{"compound": "PbSn2Ba3O9", "space_group": "P-3m1", "method": "r²SCAN+rVV10", "volume per atom [Å³/atom]": 14.5}
{"compound": "ordered GaP0.8Sb0.2", "space_group": "R3m", "system": "under 1.5 GPa", "method": "DFT (r2SCAN)", "volume per atom [Å³/atom]": 21.4}
{"compound": "Ba2LaTaO6", "space_group": "C2/m", "method": "DFT-PBEsol", "volume per atom [Å³/atom]": 15.8}
{"compound": "CdGaSbSe", "space_group": "R3m", "method": "PET-OMAD-S (machine-learned potential)", "volume per atom [Å³/atom]": 28.3}
{"compound": "MoZr4", "space_group": "C2/m", "method": "PET-OMAD-S (machine-learned potential)", "volume per atom [Å³/atom]": 20.4}
{"compound": "strontium zinc oxide", "space_group": "Cmcm", "method": "r²SCAN+rVV10", "volume per atom [Å³/atom]": 13.6, "expt.": "SrZnO2 (Pnma): volume = 13.90 Å³/atom (diffraction)"}
{"compound": "Cu2LaMg", "space_group": "Fm-3m", "system": "(111) biaxial strain, ε = +3.6%", "method": "HSE12s", "volume per atom [Å³/atom]": 22.0}
{"compound": "Zn3Ba3SbAs2H3", "space_group": "R3", "method": "r²SCAN+SOC", "volume per atom [Å³/atom]": 21.6}